Computed values

GGA-PBEsol run on tetragonal Ni2NCl [No. 115] finished: atomic volume = 12.4 Å3/atom
GGA-PBEsol run on tetragonal LiZn [No. 131] finished: atomic volume = 14.1 Å3/atom; vs experiment: LiZn (Fd-3m): volume = 15.14 Å³/atom (diffraction)
LDA run on MgZnO2 [P3m1], +1% biaxial strain in the (0001) plane finished: atomic volume = 11.6 Å3/atom
MACE-MPA-0 (machine-learned potential) run on trigonal LaYSc2O6 [No. 164], ε_biax = -1.5% in the (0001) plane finished: atomic volume = 14.3 Å3/atom
LDA run on monoclinic RhCo3 [No. 11] finished: atomic volume = 10.9 Å3/atom
GGA-PBE run on tetragonal Pb4SSe3 [No. 123] finished: atomic volume = 29.3 Å3/atom
PET-MAD-S 1.6 (machine-learned potential) run on Mg2HgSTe2 [P3m1] finished: atomic volume = 30.6 Å3/atom
PET-MAD-S 1.6 (machine-learned potential) run on rocksalt sodium bromide [No. 225], ε_biax = -1.5% in the (111) plane finished: atomic volume = 25.9 Å3/atom; vs experiment: unstrained NaBr (Fm-3m): volume = 26.65 Å³/atom (305 K, diffraction)
GGA-PBEsol run on chalcopyrite CuBS2, ε_biax = -2.4% in the (001) plane finished: atomic volume = 13.5 Å3/atom
GGA-PBE run on orthorhombic Mg3B5C [No. 38], ε_biax = -1.2% in the (010) plane finished: atomic volume = 9.0 Å3/atom
LDA run on monoclinic HfTiSe4 [No. 7] finished: atomic volume = 20.7 Å3/atom
LDA run on tetragonal PbZrO2Se [No. 123] finished: atomic volume = 18.2 Å3/atom
PBE+D3(BJ) run on monoclinic WMoS4 [No. 8], ε_biax = -2.4% in the (100) plane finished: atomic volume = 16.7 Å3/atom
r²SCAN run on tetragonal KIn2CSb [No. 99] finished: atomic volume = 28.2 Å3/atom
PET-OMat-S (machine-learned potential) run on orthorhombic MnFeNi2 [No. 47], -2.4% strain applied along the [001] axis finished: atomic volume = 11.5 Å3/atom
PET-OMAD-S (machine-learned potential) run on tetragonal InAl2As3 [No. 119] finished: atomic volume = 24.5 Å3/atom
GGA-PBEsol run on rhombohedral Au5Ga [No. 155], ε_biax = +2% in the (11-20) plane finished: atomic volume = 17.0 Å3/atom
GGA-PBEsol run on rutile TiO2 [P42/mnm] finished: atomic volume = 10.4 Å3/atom; vs experiment: volume = 10.39 Å³/atom (300 K, diffraction)
PET-MAD-S 1.6 (machine-learned potential) run on 3C-silicon carbide [No. 216], +1% strain applied along the [110] axis finished: atomic volume = 10.4 Å3/atom; vs experiment: unstrained SiC (F-43m): volume = 10.35 Å³/atom (diffraction)
PET-OMat-S (machine-learned potential) run on Hg4S2SeTe [P3m1], -2% biaxial strain in the (11-20) plane finished: atomic volume = 29.8 Å3/atom
GFN1-xTB (tight binding) run on hexagonal NbWSe4 [No. 187] finished: atomic volume = 18.3 Å3/atom
GGA-PBEsol run on Zn2SeTe [P-4m2] finished: atomic volume = 25.1 Å3/atom
MACE-MPA-0 (machine-learned potential) run on tetragonal GaAlP2 [No. 115] finished: atomic volume = 20.8 Å3/atom
vdW-DF-cx run on 3R-gallium(II) selenide finished: atomic volume = 25.2 Å3/atom; vs experiment: GaSe (P63/mmc): volume = 24.13 Å³/atom (diffraction)